First-principles data

Al₂AsBi₃In₂ (Pmm2) by SevenNet-l3i5 (machine-learned potential) → average volume per atom 34.4 Å³ per atom
Zn5SSe3Te (Imm2) by Stillinger-Weber (force field) (remark: without LO-TO splitting) → maximum zone-center phonon frequency (no LO-TO splitting) 429 cm^-1
TaVGa (Imma) by optB88-vdW → density of states within about 0.2 eV of the Fermi energy 0.742 states/eV per atom
Mo4SnPN2 (P-6m2) by AM05 → density of states within about 0.2 eV of the Fermi energy 0.448 states/eV per atom
Mo₂TiV (F-43m) by PBEsol (remark: without LO-TO splitting) → maximum zone-center phonon frequency (no LO-TO splitting) 283 cm^-1
S₃Se₃TiZr (Pm) by r²SCAN+D3(BJ) → average volume per atom 21.1 Å³ per atom
PtRu₂ (P-6m2) by PBEsol → lowest ω_opt(Γ) (< 0 if imaginary) 66.36 cm^-1
AuBrRb₂ (Cmcm) by r²SCAN → calculated energy gap 0.76 eV
Lu₂N₂O₃Sc₂ (Cm) by SevenNet-l3i5 (machine-learned potential) → bulk modulus K 122 GPa
antifluorite Li2Te (Fm-3m), -1.5% biaxial strain in the (001) plane by r²SCAN+D3(BJ) → average volume per atom 21.8 Å³ per atom [expt.: unstrained Li2Te (Fm-3m): volume = 22.93 Å³/atom (diffraction)]
HfMgN₂ (R-3m) by PBEsol → average volume per atom 11.1 Å³ per atom
Al₂O₆W (P-31m) by SevenNet-0+D3(BJ) (machine-learned potential) → average volume per atom 9.5 Å³ per atom
GeInTe₂ (R-3m) by r²SCAN → density of states within about 0.2 eV of the Fermi energy 0.387 states/eV per atom, Fermi velocity averaged over the Fermi surface 7.644 10⁵ m/s, polarization-averaged intraband plasma energy 5.052 eV, ab-plane unscreened plasma frequency 4.973 eV, bare c-axis plasma frequency ω_p,c 5.207 eV, orientationally averaged ρλ figure of merit 16.77 10⁻¹⁶ Ω m²
Ca₃OSi (Imma) by LDA → formation energy -1.80 eV per atom
AuC₂Sc (Amm2) by PBEsol → average volume per atom 13.2 Å³ per atom
AlO₃Pb (P-31m), -0.5% [11-20] uniaxial strain by PET-OMat-S (machine-learned potential) → strain energy 0.196 meV/atom, uniaxial stress σ (positive in tension) -0.792 GPa
tripotassium orthovanadate (K₃VO₄) (I-42m), -2% equibiaxial strain in (001) by LC-ωPBE → calculated minimum direct band gap 10.68 eV
B2 cobalt monosilicide, -1.5% equibiaxial strain in (001) by PBEsol → average volume per atom 10.5 Å³ per atom
ZrTiVS6 (P3m1) by r²SCAN+D3(BJ) → magnetization M 0.11 μB/atom
wurtzite-derived MoN₄Zn₃, -3% equibiaxial strain in (001) by r²SCAN (remark: without LO-TO splitting) → maximum zone-center phonon frequency (no LO-TO splitting) 869 cm^-1
GeZr2TiO8 (Cmm2) by vdW-DF-cx → calculated minimum direct band gap 2.112 eV
MgSn2S2Se (I4/mmm), on the lattice of MgPb2S2Se by PBEsol → photon energy at which the absorption coefficient reaches 10 μm⁻¹ 1.445 eV, optical reflectivity at a wavelength of 589 nm 47.90 %, index of refraction n for 589 nm light 4.776, k (589 nm) 1.817, index of refraction n for 193 nm light 1.478, k (193 nm) 1.995
Cr₂Sb₂Sr (P-3m1) by PBEsol (remark: without LO-TO splitting) → maximum zone-center phonon frequency (no LO-TO splitting) 207 cm^-1
MgSe₂Te₂Zn₃ (Cm) by PBEsol → S-wave velocity of the polycrystalline material 2.044 km s⁻¹, elastic-constant Debye temperature T_D 229.6 K
ReV₇ (I4/mmm) by r²SCAN → density of states within about 0.2 eV of the Fermi energy 1.340 states/eV per atom
CuAgMnSiTe4 (I-4) by PBEsol → calculated energy gap 0.00 eV
Al₃PtRu₂ (Cmmm), at 4.5 gigapascals by SCAN → calculated energy gap 0.00 eV
AuNb (P4/nmm) by optB88-vdW → average volume per atom 17.9 Å³ per atom
Mo₂Si₆W (C222) by PET-OMAD-S (machine-learned potential) → formation energy -0.52 eV per atom
IrSnTe4 (C2/m), +3% uniaxial strain along [001] by PBEsol → lowest ω_opt(Γ) (< 0 if imaginary) 56.55 cm^-1
Bi₄CdSr₄Zn (Cm), +1.2% equibiaxial strain in (001) by PBE0 → calculated minimum direct band gap 0.910 eV, strain energy 1.868 meV/atom, mean in-plane stress σ_∥ (positive = tensile) 0.712 GPa
AlN (R3m) by r²SCAN → calculated minimum direct band gap 4.852 eV [expt.: AlN (F-43m): smallest direct gap = 5.93 eV (film, spectroscopic ellipsometry)]